{"formula": "AlSc", "sg": "Fd-3m", "xc": "DFT-PBEsol", "mean Fermi velocity ⟨vF⟩ [10⁵ m/s]": 2.917, "direction-averaged Drude plasma frequency [eV]": 4.207, "product of resistivity and electron mean free path, averaged over directions [10⁻¹⁶ Ω m²]": 9.527}
{"formula": "Cd₈SSeTe₆", "sg": "Pmm2", "case": "under biaxial strain of +1% in the (100) plane", "xc": "HSE06@PBE", "theoretical minimum vertical band gap [eV]": 1.048}
{"formula": "Rb3Sr", "sg": "Pm-3m", "xc": "SCAN", "volume per atom [Å^3/atom]": 80.9}
{"formula": "L12 Co₃Ta", "xc": "DFT-PBE", "DOS near EF (about ±0.2 eV) [states/eV per atom]": 0.920, "mean Fermi velocity ⟨vF⟩ [10⁵ m/s]": 2.619}
{"formula": "SeTe₂Zn₃", "sg": "I-4m2", "xc": "MACE-MPA-0 (machine-learned potential)", "Hill-averaged shear modulus GH [GPa]": 21.44, "E_VRH [GPa]": 55.97, "stiffness matrix element C11 [GPa]": 82.21, "stiffness matrix element C12 [GPa]": 22.66, "stiffness matrix element C13 [GPa]": 39.26, "stiffness matrix element C33 [GPa]": 64.74}
{"formula": "Br₆Cs₂ScTl", "sg": "Fm-3m", "xc": "DFT-PBE", "mass density [g/cm3]": 4.068, "avg. NN distance rNN [Å]": 3.020, "lattice parameter along the a axis [Å]": 11.75, "Sc-site bond length averaged over the 6 nearest neighbours [Å]": 2.666}
{"formula": "Au₉HgSn₂", "sg": "C2", "case": "under biaxial strain of +1% in the (001) plane", "xc": "DFT (r2SCAN)", "maximum distance from Sn to its first-shell neighbors [Å]": 3.222, "strain along the (001) plane normal [%]": -1.334}
{"formula": "O₆SW", "case": "isolated sheet", "xc": "HSEsol", "theoretical VBM–CBM gap [eV]": 0.00}
{"formula": "GeSi₂Sn", "sg": "P-4m2", "case": "under biaxial strain of +1.2% in the (001) plane", "xc": "GFN1-xTB (tight binding)", "volume per atom [Å^3/atom]": 25.2}
{"formula": "Fe₃Ni₄Pt", "sg": "R-3m", "xc": "DFT-PBEsol", "magnetization M [μB/atom]": 1.35}
{"formula": "CoNa₂O₃Rb", "sg": "Pmmn", "xc": "PBE+U", "volume per atom [Å^3/atom]": 17.3}
{"formula": "BCoFe", "sg": "Ima2", "xc": "PET-OMat-S (machine-learned potential)", "formation energy from the elements [eV/atom]": -0.29}
{"formula": "MgSe₃Zn₂", "sg": "P3m1", "xc": "r2SCAN0", "theoretical VBM–CBM gap [eV]": 3.51}
{"formula": "ReS₄Ti", "case": "isolated sheet", "xc": "DFT-PBEsol", "lattice parameter along the a axis [Å]": 3.157, "cell parameter along the b axis [Å]": 5.557, "avg. NN distance rNN [Å]": 2.373, "distance between the outermost atomic planes [Å]": 3.079, "minimum first-shell distance around Ti [Å]": 2.379, "maximum distance from Ti to its first-shell neighbors [Å]": 2.448}
{"formula": "VHI", "sg": "P63/mmc", "case": "at 2 GPa", "xc": "DFT (r2SCAN)", "magnetization M [μB/atom]": 1.00}
{"formula": "antifluorite Ca₂Si", "xc": "DFT (r2SCAN)", "volume per atom [Å^3/atom]": 30.7}
{"formula": "AlLa₃O₉Ti₂", "sg": "P4/mmm", "case": "under biaxial strain of -1% in the (100) plane", "xc": "PET-MAD-S 1.6 (machine-learned potential)", "volume per atom [Å^3/atom]": 11.6}
{"formula": "BN", "sg": "P-6m2", "xc": "GFN1-xTB (tight binding)", "remark": "doubtful", "me* [m₀]": 1.53}
{"formula": "As₂In₄NP", "sg": "Cm", "xc": "DFT-PBEsol", "remark": "doubtful", "Debye temperature (elastic) [K]": 246.7}
{"formula": "WMoAl10", "sg": "P312", "case": "+1.5% uniaxial strain along [1-100]", "xc": "DFT (LDA)", "DOS near EF (about ±0.4 eV) [states/eV per atom]": 0.184, "energy difference ΔE with respect to the unstrained lattice [meV per atom]": 2.326, "longitudinal stress in uniaxial tension (+) or compression (−) [GPa]": 3.316}
{"formula": "Sr2TiSnO6", "sg": "Fm-3m", "case": "on the lattice of Ba2TiSnO6", "xc": "DFT-PBE", "avg. NN distance rNN [Å]": 2.189, "Sr-site bond length averaged over the 12 nearest neighbours [Å]": 2.899}
{"formula": "Co₃GePdSi", "sg": "Pm", "xc": "DFT (r2SCAN)", "DOS near EF (about ±0.4 eV) [states/eV per atom]": 0.567, "spin polarization near the Fermi level [%]": -38.84, "maximum local spin moment [Bohr magnetons]": 1.324}
{"formula": "WSiC2", "sg": "P3m1", "xc": "DFT-PBE", "formation energy from the elements [eV/atom]": 0.20}
{"formula": "Co₃Pd", "sg": "P-6m2", "xc": "PET-OMat-S (machine-learned potential)", "remark": "without LO-TO splitting", "highest optical phonon frequency at Γ [cm^-1]": 279}
{"formula": "InGaPAs", "sg": "Pmn21", "case": "+2% biaxial strain in the (001) plane, other dimensions held", "xc": "DFT-PBE", "avg. NN distance rNN [Å]": 2.488, "minimum first-shell distance around As [Å]": 2.527, "maximum distance from As to its first-shell neighbors [Å]": 2.707}
{"formula": "L12 Ni3Fe", "sg": "Pm-3m", "case": "at 2.5 GPa", "xc": "WC", "DOS near EF (about ±0.2 eV) [states/eV per atom]": 0.701, "mean Fermi velocity ⟨vF⟩ [10⁵ m/s]": 3.131, "spin polarization near the Fermi level [%]": -56.62, "maximum local spin moment [Bohr magnetons]": 2.886, "observed": "Ni3Fe (Cu3Au type (L1_2), Pm-3m) at ambient pressure: ordered moment = 2.97 μB (for Fe, 298 K, neutron diffraction and magnetization)"}
{"formula": "AlO₃V", "sg": "Pnma", "xc": "DFT-PBEsol", "volume per atom [Å^3/atom]": 8.8}
{"formula": "In₂O₆W", "sg": "P4₂/mnm", "case": "under biaxial strain of +2% in the (001) plane", "xc": "PET-MAD-S 1.6 (machine-learned potential)", "lowest zone-center optical phonon frequency (negative if imaginary) [cm^-1]": 64.12}
{"formula": "2H-WSe2", "sg": "P63/mmc", "case": "+1% biaxial strain in the (0001) plane", "xc": "PBE+D3(BJ)", "volume per atom [Å^3/atom]": 20.1, "observed": "unstrained WSe2 (P63/mmc): volume = 20.15 Å³/atom (diffraction)"}
{"formula": "CdSe₂Zn", "sg": "Pmc2₁", "xc": "DFT-PBE", "mass density [g/cm3]": 5.245, "avg. NN distance rNN [Å]": 2.534, "lattice parameter along the a axis [Å]": 4.195, "cell parameter along the b axis [Å]": 7.332, "cell parameter along the c axis [Å]": 6.910, "Se-site bond length averaged over the 4 nearest neighbours [Å]": 2.587}
{"formula": "ReW", "sg": "Cmmm", "xc": "DFT-PBEsol", "maximum distance from W to its first-shell neighbors [Å]": 2.710}
{"formula": "AlBN₂", "sg": "P-3m1", "case": "under 1.5 GPa", "xc": "revPBE+D3(BJ)", "hole effective mass mh* harmonically averaged over directions [m₀]": 2.319}